Calculated properties

triclinic Ti$_{5}$Mo [P$\bar{1}$] / r2SCAN / volume: 17 Å³ per atom
ScInN2 [Pmc21] / PET-OMAD-S (machine-learned potential) / volume: 15 Å³ per atom
orthorhombic TiMoAl$_{2}$ [Imm2] / PET-OMat-S (machine-learned potential) / volume: 16 Å³ per atom
Au2CuZrTe4 [Fmm2] / SevenNet-0 (machine-learned potential) / volume: 31 Å³ per atom
monoclinic nickel monosilicide [C2/m] / r2SCAN / volume: 12 Å³ per atom [lab value: NiSi (Pnma): volume = 12.10 Å³/atom (diffraction)]
monoclinic Sc$_{6}$GeTe$_{5}$ [C2/m] / HISS / volume: 25 Å³ per atom
tetragonal ordered Ta$_{0.5}$Nb$_{0.5}$Te$_{4}$ [P422] / r2SCAN / volume: 30 Å³ per atom
monoclinic ordered W$_{0.5}$Mo$_{0.5}$SSe [P2/m] / PET-MAD-S 1.6+D3(BJ) (machine-learned potential) / volume: 19 Å³ per atom